formula & space group & case & method & remark & result & experiment \\
\hline
SrMnAl6 & P4/mmm & - & PBEsol+DMFT & - & calculated band gap 0.00 eV & - \\
SnHf$_{2}$S$_{4}$Se$_{2}$ & P3m1 & +0.75% (0001) biaxial strain & DFT (LDA) & - & energy difference ΔE with respect to the unstrained lattice 1.151 meV per atom; mean in-plane normal stress in the tension-positive convention 1.183 GPa & - \\
molybdenum diselenide & P$\bar{6}$m2 & at 2 GPa & rev-vdW-DF2 & - & calculated band gap 0.74 eV & MoSe2 (2H, P63/mmc) at ambient pressure: band gap = 1.1 eV (indirect) \\
AlAgY & P$\bar{6}$2m & - & HSE12s & - & calculated band gap 0.00 eV & - \\
Pd$_{2}$HfSe$_{6}$ & C2/m & +2% (010) biaxial strain, out-of-plane dimension fixed & HISS & - & calculated lowest direct band-gap energy E$_{dir}$ 1.258 eV & - \\
PbSr$_{2}$Sb$_{2}$ & Cmc2$_{1}$ & - & DFT (r2SCAN) & - & calculated band gap 0.53 eV & - \\
NbBaAs$_{2}$O$_{8}$ & P$\bar{3}$m1 & - & MACE-MPA-0 (machine-learned potential) & - & elastic stiffness c44 30.95 GPa; ν (Hill average) 0.281; longitudinal sound velocity v$_{l}$ (polycrystalline) 4.728 km/s; transverse elastic wave velocity in the polycrystal 2.611 km/s; elastic-constant Debye temperature T$_{D}$ 337.9 K & - \\
NpSi2 & C2/c & +4.5% biaxial strain in the (001) plane & DFT (LDA) & doubtful: the result may have an error that comes from the set-up or the analysis & maximum site-projected spin moment 3.409 μ_B & - \\
SnPt$_{6}$Sr$_{2}$ & C2/m & - & DFT-PBEsol & - & V/N 19.5 A^3/atom & - \\
CuAu-ordered copper indium sulfide & - & - & DFT (r2SCAN) & - & V/N 21.2 A^3/atom & CuInS2 (I-42d): volume = 21.04 Å³/atom (diffraction) \\
Nb$_{2}$V$_{2}$O$_{7}$ & C2/m & at the lattice parameters of V$_{2}$Ti$_{2}$O$_{7}$ & hybrid DFT (HSE06) & - & calculated band gap 0.00 eV & - \\
CaBa$_{3}$Te$_{4}$ & P4/mmm & - & DFT (LDA) & - & wavenumber of the lowest-lying optical phonon at the Brillouin zone centre (negative if imaginary) 29.25 cm^-1 & - \\
UAsSb & P4/nmm & - & DFT-PBEsol & - & density of states within about 0.4 eV of the Fermi energy 1.917 states/eV per atom; maximum site-projected spin moment 1.724 μ_B & - \\
SnInAgTe$_{4}$ & I$\bar{4}$ & - & r2SCAN+rVV10 & - & m$_{e}$* 0.12 m_e & - \\
LaCoGa6 & P4/mmm & - & rev-vdW-DF2 & - & density of states within about 0.2 eV of the Fermi energy 0.420 states/eV per atom & - \\
Cu$_{2}$WTi$_{3}$ & P4/mmm & - & TM & - & V/N 14.8 A^3/atom & - \\
Pt$_{2}$SnO$_{6}$ & C2/m & +3% shear deformation between [001] and [010] & rev-vdW-DF2 & doubtful & orientationally averaged effective hole mass (harmonic average) 2.091 m_e & - \\
ZnCdS$_{2}$ & P3m1 & +2% (0001) biaxial strain & DFT (LDA) & - & V/N 21.9 A^3/atom & - \\
PbHfSr$_{2}$O$_{6}$ & R3 & - & SevenNet-0 (machine-learned potential) & - & wavenumber of the lowest-lying optical phonon at the Brillouin zone centre (negative if imaginary) 61.66 cm^-1 & - \\
Sc$_{4}$AsTeSe$_{3}$ & P1 & P1 atomic arrangement & DFT (r2SCAN) & - & calculated band gap 0.00 eV & - \\
TiZrGe$_{2}$Se$_{2}$ & P4mm & at the lattice parameters of ZrTiSi$_{2}$Se$_{2}$ & DFT (r2SCAN) & - & arithmetic mean of the Voigt and Reuss shear moduli 69.97 GPa; Hill-averaged Young's modulus 174.2 GPa; elastic stiffness c11 257.4 GPa; elastic stiffness c12 89.28 GPa; elastic stiffness c13 90.89 GPa; elastic stiffness c33 99.58 GPa & - \\
Ta2Nb3Te4 & Cm & - & DFT (r2SCAN) & doubtful: it relaxed to a cell whose proportions differ from the given one's by over 8% & V/N 23.8 A^3/atom & - \\
Ba2GaTaO6 & Fm-3m & - & DFT (r2SCAN) & doubtful & m$_{e}$* 1.24 m_e & - \\
Cd$_{4}$S$_{2}$SeTe & I$\bar{4}$2m & - & hybrid DFT (HSE06) & - & crystallographic density D$_{x}$ 5.225 g/cc; mean nearest-neighbour distance 2.608 Å; a 6.123 Å; length of lattice vector c 24.43 Å & - \\
C$_{8}$H$_{8}$Br$_{4}$ & P2$_{1}$/c & - & PET-OMat-S+D3(BJ) (machine-learned potential) & without LO-TO splitting & highest phonon wavenumber at q = 0 (without LO–TO splitting) 3044 cm^-1 & - \\
antifluorite magnesium silicide & - & - & HSE06@PBE & - & calculated lowest direct band-gap energy E$_{dir}$ 2.563 eV & smallest direct gap = 2.27 eV (antifluorite, E0 transition at k = 0, tentative assignment, electroreflectance) \\
ZrNbSe4 & P2/m & +1.5% uniaxial strain along [001] & DFT (LDA) & - & density of states within about 0.2 eV of the Fermi energy 0.471 states/eV per atom & - \\
CdSnTeSe & P4/mmm & - & DFT-PBEsol & - & formation enthalpy -0.32 eV/atom & - \\
bismuth sulfochloride & P3m1 & - & HSE06+D3(BJ) & - & calculated lowest direct band-gap energy E$_{dir}$ 2.383 eV & BiSCl (SbSI type, Pnma): band gap = 1.89 eV \\
MgMnTeO6 & P312 & at 4 GPa & DFT (r2SCAN) & not the ground state & net spin moment 0.33 Bohr magnetons per atom & - \\
Pt2Al & Pnma & +1.5% biaxial strain in the (100) plane & DFT (r2SCAN) & - & longest Al bond length in the first coordination shell 2.946 Å; lattice strain Δd/d$_{0}$ of the (100) planes -1.423 % & - \\
Bi2O3 & P-421c & -0.5% biaxial strain in the (001) plane & PET-OMAD-S (machine-learned potential) & - & V/N 16.6 A^3/atom & unstrained Bi2O3 (P-421c): volume = 16.88 Å³/atom (diffraction) \\